1. FeIn12 (space group Im-3, No. 204): DFT-PBEsol atomic volume 24 Å^3/atom
2. HfZr2S2Te3Se (space group P1, No. 1): r²SCAN+D3(BJ) atomic volume 27 Å^3/atom
3. tetrafluorobenzene (space group P2_1/c, No. 14), P = 8 GPa: vdW-DF3-opt2 atomic volume 8 Å^3/atom [observed: C6H2F4 (P21/c) at ambient pressure: volume 11.81 Å³/atom (173 K, diffraction)]
4. Ga3Se2 (space group R-3m, No. 166): DFT-r2SCAN atomic volume 21 Å^3/atom
5. TaTiW2Si4C8 (space group Cm, No. 8): DFT-PBEsol atomic volume 12 Å^3/atom
6. C10H10Cl2HgN6O2 (space group P-1, No. 2): r²SCAN+D3(BJ)-ATM atomic volume 11 Å^3/atom [observed: volume 11.54 Å³/atom (298 K, diffraction)]
7. Ag9Au (space group Pmmm): DFT-HSE06 atomic volume 18 Å^3/atom
8. zinc polonide (space group F-43m, No. 216): DFT-HSE06 atomic volume 32 Å^3/atom [observed: volume 31.39 Å³/atom (diffraction)]